DFT results

* Ga3AlO6 (space group #146), +4.5% (0001) biaxial strain: DFT-PBE perpendicular strain ε⊥ along the (0001) normal -2.692 %
* orthorhombic tritantalum pentanitride, (001) plane strained biaxially by -3.6%, remaining dimensions unchanged: DFT (LDA) average electron effective mass 0.33 m₀
* MgCdZn2O4 (space group P3m1): SevenNet-0+D3(BJ) (machine-learned potential) bulk modulus 119 GPa
* Cd3In2SiO8 (space group #8): DFT (LDA) calculated direct band gap 0.204 eV
* WMoSe4 (space group #187), +1% (0001) biaxial strain: DFT (LDA) hole conductivity effective mass (directional harmonic mean) 0.818 m₀
* Ba3Al2Si2 (space group #71), +3% (010) biaxial strain: DFT-PBEsol density of states within about 0.2 eV of the Fermi energy 0.489 states/eV per atom, strain energy Es 12.59 meV/atom, half-trace of the in-plane stress tensor (compression negative) 2.202 GPa
* GeSiO4 (space group #65): revTPSS (remark: doubtful: it includes the strain energy of another functional's geometry) energy per atom referenced to the P-421m atomic arrangement 4.314 meV/atom
* MgZn2In2O6 (space group #160), +0.8% (0001) biaxial strain: MACE-MPA-0+D3(BJ) (machine-learned potential) mean atomic volume 13.1 Å³/atom
* strontium hafnium oxide (space group #74): DFT-HSE06 calculated direct band gap 5.633 eV [experiment: SrHfO3 (Pnma): band gap = 6.1 eV (film, spectroscopic ellipsometry)]
* In2AlP2As (space group Imm2), -2% uniaxial strain along [010]: DFT-PBEsol hole conductivity effective mass (directional harmonic mean) 0.183 m₀, strain energy Es 2.966 meV/atom, axial stress under uniaxial loading (tensile positive) -1.937 GPa
* TbCo2P2 (space group P4/nmm): DFT-PBE (remark: 4f levels left out) calculated gap between occupied and unoccupied bands at the sampled k-points (may overestimate the band gap, reported as 0 below 0.1 eV) 0.00 eV
* MoTiSe3Te (space group #11), uniaxial strain ε = +1% along [100]: r2SCAN+rVV10 calculated bandgap 0.00 eV
* ZrTiSe4 (space group Pmmn): DFT-PBE mass per unit volume 4.378 g/cm3, mean distance to the closest neighbouring atom 2.557 angstrom, lattice constant a 3.694 angstrom, cell parameter along the b axis 5.246 angstrom, avg. NN distance at the Se site (2 neighbors) 2.587 angstrom
* EuSnN2 (space group #156): DFT-HSE06 calculated bandgap 0.00 eV
* Y3Pd4 (space group #148): DFT-PBE lattice constant a 13.27 angstrom, length of lattice vector c 5.765 angstrom, mass per unit volume 7.849 g/cm3, mean distance to the closest neighbouring atom 2.870 angstrom, shortest Y nearest-neighbour distance 2.868 angstrom, maximum first-shell bond length around yttrium 3.490 angstrom
* HfTi3Si4 (space group #6), (001) plane strained biaxially by +2%, remaining dimensions unchanged: SevenNet-0 (machine-learned potential) strain energy Es 12.36 meV/atom, half-trace of the in-plane stress tensor (compression negative) 6.142 GPa